{"formula": "Cu2 O2 Pb1", "sg": "No. 15", "case": "r²SCAN-relaxed geometry", "xc": "G0W0@PBE", "calculated least direct gap [eV]": 1.61, "measured": "band gap 1.7 eV (powder, optical measurement)"}
{"formula": "Ag1 Se1 Tl1", "sg": "No. 62", "xc": "GW (G0W0@r2SCAN)", "calculated least direct gap [eV]": 1.31, "quasiparticle weight at valence top": 0.75, "quasiparticle weight at conduction bottom": 0.79, "calculated band gap with spin-orbit coupling [eV]": 1.11, "calculated least direct gap with spin-orbit coupling [eV]": 1.19}
{"formula": "RbUS2", "sg": "R-3m", "xc": "HSE", "calculated least direct gap [eV]": 0.41}
{"formula": "SrZnSbF", "sg": "P4/nmm", "xc": "GW (G0W0@HSE06)", "calculated least direct gap [eV]": 1.01}
{"formula": "Cs2 F1 N2", "sg": "No. 12", "xc": "HSE", "calculated least direct gap [eV]": 1.46}
{"formula": "NbFeSb half-Heusler", "xc": "GW (G0W0@r2SCAN)", "calculated least direct gap [eV]": 1.22, "calculated band gap with spin-orbit coupling [eV]": 0.72, "calculated least direct gap with spin-orbit coupling [eV]": 1.22, "measured": "band gap 0.51 eV (at an unstated temperature, from high-temperature transport measurements)"}
{"formula": "LaOBr", "sg": "P4/nmm", "case": "on the r2SCAN structure", "xc": "G0W0@HSE06", "calculated least direct gap [eV]": 6.56, "measured": "optical gap 5.35 eV (powder, diffuse reflectance edge)"}
{"formula": "Co1 Cr1 Fr2 S4", "sg": "No. 70", "xc": "HSE", "calculated least direct gap [eV]": 1.76, "calculated band gap with spin-orbit coupling [eV]": 1.24}
{"formula": "monoclinic NiP₂", "case": "r²SCAN-relaxed geometry", "xc": "G0W0@HSE06", "calculated least direct gap [eV]": 1.00, "measured": "optical gap 0.73 eV (300 K, direct)"}
{"formula": "Bi1 Cu1 O1 Se1", "sg": "No. 129", "case": "r²SCAN-relaxed geometry", "xc": "G0W0@r2SCAN", "calculated least direct gap [eV]": 1.13}
{"formula": "Fe1 Mn2 O4", "sg": "No. 15", "xc": "HSE", "calculated least direct gap [eV]": 2.24}
{"formula": "Br1 Ce2 La1 O4", "sg": "No. 10", "xc": "HSE", "calculated least direct gap [eV]": 2.04}
{"formula": "F6 Fr1 Np1", "sg": "No. 148", "xc": "HSE", "calculated least direct gap [eV]": 3.58}
{"formula": "Cs2RbMnH6", "sg": "I4/mmm", "xc": "HSE", "calculated least direct gap [eV]": 0.80}
{"formula": "Bi1 Cu2 Np1 O2 S2", "sg": "No. 99", "xc": "HSE", "calculated least direct gap [eV]": 1.17}
{"formula": "Cu1 Se3 Sr1 Y1", "sg": "No. 63", "xc": "GW (G0W0@r2SCAN)", "calculated least direct gap [eV]": 2.54, "calculated band gap with spin-orbit coupling [eV]": 2.25, "calculated least direct gap with spin-orbit coupling [eV]": 2.49}